First-principles data

1. Li$_4$SrP$_2$ [P6$_3$/mmc], temperature: 600, bands: hse06, doping: 20: Boltzmann transport at a constant relaxation time (r2SCAN's bands fitted to HSE06's, with spin-orbit coupling) Seebeck coefficient with 10²⁰ holes per cm³ at 600 K from the bands alone 263 μV/K, conductivity mass with 10²⁰ holes per cm³ at 600 K 1.02 mₑ, complexity factor with 10²⁰ holes per cm³ at 600 K 2.3, peak power factor with holes at 600 K for 10 fs 36.6 μW/(cm K²), peak power factor with holes at 600 K for 10 fs along the best axis 43.3 μW/(cm K²), ratio of the best axis's peak power factor with holes at 600 K to the worst axis's at that doping 1.2
2. TlP2N3F2 [Fdd2]: DFT (r2SCAN) highest zone-centre line's slope with pressure 5.82 cm⁻¹ per GPa, highest zone-centre line's Grüneisen parameter 0.25, highest Raman-active line's slope with pressure 5.82 cm⁻¹ per GPa, least Grüneisen parameter of a zone-centre line above 50 cm⁻¹ -0.12, bulk modulus under hydrostatic pressure 57 GPa, highest vibration at Γ, without the longitudinal shift 1297 cm⁻¹
3. Li2MoF6 [P21/c]: r2SCAN+U (remark: the magnetic order is undecided) magnetic moment 0.2 μB per atom
4. BaPdO$_2$ [P4/mmm]: DFT (r2SCAN) width of the clear window above the lowest plasmon 0.00 eV, width of the hyperbolic range of photon energy 0.44 eV, chroma C* 10, lightness L* 46, redness a* -2, yellowness b* -10
5. AcGaO$_3$ [I4/mcm]: DFT (r2SCAN) calculated band gap 3.8 eV
6. LiPtH [P4/mmm]: DFT (r2SCAN) density 11.61 g/cm³, energy above competing phases 34 meV/atom, cohesive energy 3.68 eV/atom, states at Fermi level 0.20 per eV per atom
7. Sb$_2$IBrF$_4$ [Pm]: HSE06 with spin-orbit coupling overall share of the valence edge's spins on one axis in HSE06 87 %, valley splitting of the valence edge in HSE06 0.000 meV
8. YGe3 [Cmcm]: r2SCAN+rVV10 volume 20 Å³ per atom
9. SbSeI [P3m1]: r2SCAN+D4 formation energy -0.3 eV per atom; vs observed: SbSeI (Pnma): formation enthalpy -22.3 kcal/mol (vapour pressure measurement)
10. LaRu$_2$As$_2$ [I4/mmm]: DFT (r2SCAN) resistivity at 300 K of a square wire 8 nm wide in r2SCAN 48.3 μΩ cm
11. Ag$_5$Hg$_4$P$_8$Cl$_5$ [C2/m]: r2SCAN+rVV10 with independent particles and HSE06's gap, at 589 nm birefringence at 589 nm, if that lies below the direct gap 0.348, refractive index at 589 nm, if that lies below the direct gap 2.95
12. NaTl$_2$ScF$_6$ [Fm$\bar{3}$m]: evGW0 from PBE least direct gap by evGW0 7.58 eV
13. La$_2$YBi$_3$Te$_2$ [I4/mmm]: DFT (r2SCAN) formation energy -1.3 eV per atom
14. KBa3Bi4O12 [Pmm2]: DFT (r2SCAN) least plasma energy over polarisations 3.56 eV, share of sunlight that a flat surface absorbs 54 %, plasmonic quality −ε1/ε2 at 633 nm 0.00, reflectance at 633 nm 2 %, transmittance of daylight through a film 10 nm thick 89 %, contrast of the reflectance between polarisations at 633 nm 0 points
15. chalcostibite CuSbS2 [Pnma]: r2SCAN+rVV10 electron effective mass 0.61 electron masses
16. Hf$_3$CuAu$_2$Al$_3$ [P$\bar{6}$2m], element: Au: PBEsol, harmonic lowest optical phonon at Γ (negative if imaginary) by PBEsol 94 cm⁻¹, highest phonon at Γ without the LO shift by PBEsol 342 cm⁻¹, lowest phonon among the waves that double the cell (negative if imaginary) by PBEsol 58 cm⁻¹, most imaginary phonon (negative, or 0 if there is none) by PBEsol 0 cm⁻¹, top of the phonon spectrum by PBEsol 357 cm⁻¹, mean phonon frequency by PBEsol 165 cm⁻¹
17. rock-salt ThN [Fm-3m]: r2SCAN+rVV10 formation energy -1.8 eV per atom; vs observed: formation enthalpy -378.7 kJ/mol (cubic, 298 K)
18. Na$_2$SrSbH [P4$_2$/mmc]: r2SCAN+rVV10 magnetic moment 0.0 μB per atom
19. CaMgAsI [P$\bar{3}$m1]: HSE06+D3 calculated band gap 2.5 eV
20. Rb$_3$BP$_2$ [C2/c]: r2SCAN+rVV10 volume 32 Å³ per atom; vs observed: volume 32.33 Å³/atom (diffraction)
21. GaSi3P4 [P4332]: r2SCAN+rVV10 volume 21 Å³ per atom
22. Ca$_2$Rh$_3$P [R$\bar{3}$m]: PBEsol with the coupling to phonons Sommerfeld coefficient γ 11.72 mJ/(mol K²)
23. pyrite CuS$_2$: linear response in PBEsol electron-phonon coupling λ 0.50; vs observed: electron–phonon coupling constant 0.47 (by McMillan's formula, from Tc and the Debye temperature)
24. BaCu$_6$P$_2$ [P4/mmm]: r2SCAN, from the optical spectrum plasma energy of the free electrons 4.50 eV
25. Fe$_3$Ni$_2$B$_4$ [Immm]: DFT (r2SCAN) volume 9 Å³ per atom
26. stannite Cu$_2$BeSnS$_4$: DFT (r2SCAN) density 4.34 g/cm³, energy above competing phases 26 meV/atom, cohesive energy 3.93 eV/atom
27. Sn2SI2 [R-3m]: r2SCAN, averaged at 300 K mean hole mass 0.25 mₑ
28. imiterite Ag$_2$HgS$_2$: DFT (r2SCAN) density 7.69 g/cm³, cohesive energy 2.59 eV/atom; vs observed: density 7.85 g/cm³ (imiterite)
29. Ga4GeAs3 [P-43m]: DFT (r2SCAN) formation energy -0.3 eV per atom
30. AgRhS$_2$ [P2$_1$/m]: DFT (r2SCAN) calculated band gap 0.9 eV
31. BiCd2As3Cl4 [Pm]: an optimally tuned hybrid with spin-orbit coupling calculated band gap 1.4 eV
32. TcCoSi [P4/nmm]: a learned potential, harmonic, on a structure that the potential relaxed and DFT didn't lowest optical phonon at Γ (negative if imaginary) by a learned potential 180 cm⁻¹, highest phonon at Γ without the LO shift by a learned potential 435 cm⁻¹, lowest phonon among the waves that double the cell (negative if imaginary) by a learned potential -40 cm⁻¹, most imaginary phonon (negative, or 0 if there is none) by a learned potential -40 cm⁻¹, top of the phonon spectrum by a learned potential 451 cm⁻¹